DFT results

## 2H-TaS2 (space group P63/mmc)
optB88-vdW results
remark: without LO-TO splitting
highest optical phonon frequency at Γ: 400 cm-1
experiment: highest zone-centre phonon = 400 cm⁻¹ (2H, Raman spectroscopy)

## Cu6AlGe (space group Pmm2), +2% biaxial strain in the (100) plane
DFT (PBE) results
D(E) averaged from about 0.2 eV below to about 0.2 eV above EF: 0.283 states/eV per atom

## Eu2Os5GaSi8 (space group I4/mmm)
PBE+U results
total magnetic moment per atom: 0.88 μ_B/atom

## CdInGaSe4 (space group I-4), -4.5% biaxial strain in the (110) plane
PBE+SOC results
effective mass of electrons: 0.11 m0

## YScIn2Al2N6 (space group P3m1), +1% uniaxial strain along [0001], other dimensions held
DFT (PBEsol) results
mean nearest-neighbor separation: 2.210 Å
minimum first-shell distance around Y: 2.329 Å
maximum distance from Y to its first-shell neighbors: 2.336 Å

## Pb2SbTaO6 (space group P4/mmm), on the lattice of Ba2SbTaO6
r2SCAN meta-GGA results
mean nearest-neighbor separation: 2.230 Å
average Pb-site bond length (12 nearest neighbors): 2.991 Å

## CaCuSe2 (space group P4/mmm)
WC results
softest optical mode frequency at q = 0 (negative if unstable): -75.32 cm-1

## SnGe3 (space group P3m1)
rSCAN results
atomic volume: 25.9 Å3/atom